Simulation summary

When a La₄Cu₂O(100) slab (I4/mmm) (4.9 Å thick layer) is calculated with DFT (r2SCAN), the mean nearest-neighbour distance is 2.643 Å, the film thickness (nucleus to nucleus) is 4.216 Å and the min. internuclear distance is 2.340 Å.
When the neutral Ga self-interstitial in Ga₂AlPAs₂ (C2) (48-atom supercell) is calculated with hybrid DFT (HSE06), the computed maximum gap around the Fermi energy is 1.526 eV and the computed E_gap (HOMO-LUMO) is 0.000 eV.
We ran LC-ωPBE on a neutral Cd vacancy in FrCdCl3 (Pm-3m) (40-atom cell) (remark: doubtful) and found that its total spin magnetic moment of the cell is 2 Bohr magnetons.
We ran hybrid DFT (HSE06) on Re replacing Si (site 1 of 2) in 4H-SiC (1/16 substitution) and found that its substitution energy is 5.21 eV.
We ran DFT (r2SCAN) on Cl replacing As in chalcopyrite MgSiAs₂ (12.5% Cl-doped) and found that its computed maximum gap around the Fermi energy is 0.514 eV and its computed E_gap (HOMO-LUMO) is 0.514 eV. In the lab, undoped MgSiAs2 (I-42d) shows an optical gap of 1.83 eV (at an unstated temperature).
When a neutral Pd vacancy in Sc₄Pd₂AgIn (R-3m) (32-atom supercell, referenced to the pure elements) is calculated with vdW-DF2 (remark: doubtful: it includes the strain energy of another functional's geometry), the defect formation energy is 2.38 eV.
We ran hybrid DFT (HSE06) on an ordered Cd₀.₄Zn₀.₆S(100) slab (C2) (4.4 Å thick layer) and found that its computed bandgap is 2.51 eV.
When TbPo (Fm-3m) is calculated with LDA+U, the average DOS within approximately ±0.2 eV of the Fermi level is 3.929 states/eV per atom, the average band velocity magnitude at EF is 0.886 10⁵ m/s, the near-EF spin polarization is -86.75 % and the largest atomic spin magnetic moment is 5.618 Bohr magnetons.
We ran hybrid DFT (HSE06) on a neutral Br vacancy (site 1 of 2) in Cs₂NbSBr₅ (I4mm) (36-atom supercell, referenced to the pure elements) (remark: doubtful: it includes the strain energy of another functional's geometry) and found that its defect formation energy is 1.24 eV.
We ran DFT (r2SCAN) on Hf replacing La in LaY₃O₆ (R3) (1/4 substitution) and found that its substitution energy is 2.08 eV.
When a neutral Co-on-Mo antisite defect in TaMoCo₅Al (Amm2) (32-atom supercell) is calculated with r2SCAN+rVV10 (remark: doubtful), the largest atomic spin magnetic moment is 2.025 Bohr magnetons.
We ran DFT (PBEsol) on ordered Ba₂ZnAs₀.₅P₁.₅ (P1) and found that its heat of formation is -0.90 eV/atom.